Computed values

Zn2SiO4 (space group I4/mmm) / DFT-PBE / volume 9.6 Å³/atom; vs experiment: Zn2SiO4 (R-3): volume 12.42 Å³/atom (diffraction)
Mg$_{2}$HgCo$_{3}$O$_{6}$ (space group P3m1, trigonal) / CHGNet 0.3.0 (machine-learned potential) / volume 10.9 Å³/atom